Computed values

With HSE06, we obtain for germanium monoxide (Pca21, orthorhombic) a CBM effective mass of 0.84 m_0.

With r2SCAN, we obtain for the V_As⁰ defect (site 3 of 4) in Ga3In3As4Sb2 (Pm, monoclinic) (24 atoms/cell) an average outward relaxation of the first-neighbor shell around the defect of -0.246 Å and a largest host-atom relaxation distance of 0.426 Å.

With PBEsol, we obtain for theta-alumina (C2/m, monoclinic) a unit-cell parameter a of 11.81 Å, a length of lattice vector b of 2.919 Å and a c-axis lattice parameter of 5.635 Å. In experiments on Al2O3 (C2/m), a = 11.795, b = 2.91, c = 5.621 Å (powder, diffraction structure refinement, on the paper's own axes).

Calculations on Co substituting for Ni (site 2 of 4) in Ni9Si2Sb (P4/mmm) (11.1% Co) with PBEsol+DMFT yield a largest lasting magnetic moment of any d shell in the paramagnetic regime of 0.320 Bohr magnetons and a highest instantaneous on-site magnetic moment of the d electrons of 1.428 Bohr magnetons.

Calculations on the (1 1 0) Ru3Nb2Ti surface (P4/mmm, tetragonal) (8.6 Å thin film) with PET-OMat-S (machine-learned potential) yield a surface energy per unit area of 2.22 J/m2.

With PBEsol, we obtain for ordered Hf0.75Ti0.25O2 (P-43m, cubic) a computed width of the largest electronic gap close to EF of 3.458 eV and a computed energy of the lowest unoccupied state relative to the highest occupied state of 3.458 eV.

With LDA, we obtain for In2Al5GaTe4S4 (Cm) (remark: doubtful: it includes the strain energy of another functional's geometry) a formation enthalpy of -0.52 eV/atom.

With HISS, we obtain for the (11-20) Sn2ZnNi4Y surface (R-3m, rhombohedral) (10.5 Å thin film) (remark: doubtful: it includes the strain energy of another functional's geometry) a surface energy per unit area of 1.40 J/m2.

With SOGGA, we obtain for Pd6CrV (P4/mmm, tetragonal) a density of states N(E) averaged over approximately EF ± 0.4 eV of 1.028 states/eV per atom, a spin polarization around the Fermi energy of 54.46 % and a largest local spin magnetic moment μ_spin of 3.051 Bohr magnetons.

With PBEsol+DMFT, we obtain for the La_Ti defect in C11b PdTi2 (1-in-18 replacement) a largest lasting magnetic moment of any d shell in the paramagnetic regime of 0.148 Bohr magnetons and a highest instantaneous on-site magnetic moment of the d electrons of 1.676 Bohr magnetons.

Calculations on In substituting for Al in Mo3Co3Al2 (R32) (1 in 8) with r2SCAN+SOC yield a density of states N(E) averaged over approximately EF ± 0.4 eV of 0.855 states/eV per atom.

With r2SCAN, we obtain for Ir10Ta5Hf (P2/m, monoclinic) an avg. distance from Hf to its 12 NNs of 2.862 Å and an avg. distance from Ta to its 12 NNs of 2.818 Å.

With BEEF-vdW, we obtain for the Ga_Cd defect in Zn3CdSeTe3 (R3m, rhombohedral) (1-in-4 replacement) a substitutional energy of 0.82 eV.

With r2SCAN, we obtain for the (1 0 0) GaNiFeNb surface (I-4m2, tetragonal) (7.7 Å thin film) a density of states N(E) averaged over approximately EF ± 0.2 eV of 0.912 states/eV per atom.

With SevenNet-l3i5 (machine-learned potential), we obtain for the V_Hf⁰ defect in ordered Hf0.5Ti1.5P (I4mm, tetragonal) (30 atoms per supercell, pure elements as reference) a formation enthalpy of 3.20 eV.

Calculations on the (10-10) Ti3Hf3GeSi2 surface (P-62m, hexagonal) (18.1 Å thin film) with PBEsol yield a work function of 3.93 eV.

Calculations on the (001) surface of Fe4Pt3Pd2 (C2/m) (7.7 Å film) with r2SCAN+rVV10 yield a density of states N(E) averaged over approximately EF ± 0.2 eV of 0.607 states/eV per atom, a spin polarization around the Fermi energy of -60.34 % and a largest local spin magnetic moment μ_spin of 3.474 Bohr magnetons.

Calculations on the Mo_Bi defect (site 2 of 3) in Bi3Te2Se (P-3m1, trigonal) (1-in-18 replacement) with LDA (remark: doubtful: the moment doesn't fit the electron count, so bands are partly filled on this k-mesh) yield a net spin magnetization integrated over the cell of 2.89 Bohr magnetons and a largest local spin magnetic moment μ_spin of 2.192 Bohr magnetons.

Calculations on the V_Ca⁰ defect in Al2PdPtCa (P4/nmm, tetragonal) (40 atoms/cell) with LDA yield a density of states N(E) averaged over approximately EF ± 0.4 eV of 0.472 states/eV per atom.

Calculations on GaBa (I4/mmm, tetragonal) with r2SCAN+D4+SOC yield a density of states N(E) averaged over approximately EF ± 0.2 eV of 0.814 states/eV per atom.

With MS0, we obtain for the In_Sn defect in SnGe2Si9 (Cm, monoclinic) (1-in-4 replacement) a computed width of the largest electronic gap close to EF of 0.570 eV and a computed energy of the lowest unoccupied state relative to the highest occupied state of 0.000 eV.

Calculations on Cu4CaAs2 (P42/mnm, tetragonal) with r2SCAN yield a volume of 15.5 A^3/atom.

With r2SCAN+rVV10, we obtain for ordered Al1.5Ga0.5Te5 (Cm, monoclinic) a mixing enthalpy with respect to Cmc21 Ga2Te5 and Cmc21 Al2Te5 of 0.011 meV atom⁻¹.

With HSE06, we obtain for the H_i⁰ defect in NbAuS3 (Cmcm, orthorhombic) (30 atoms/cell) a density of states N(E) averaged over approximately EF ± 0.4 eV of 0.125 states/eV per atom.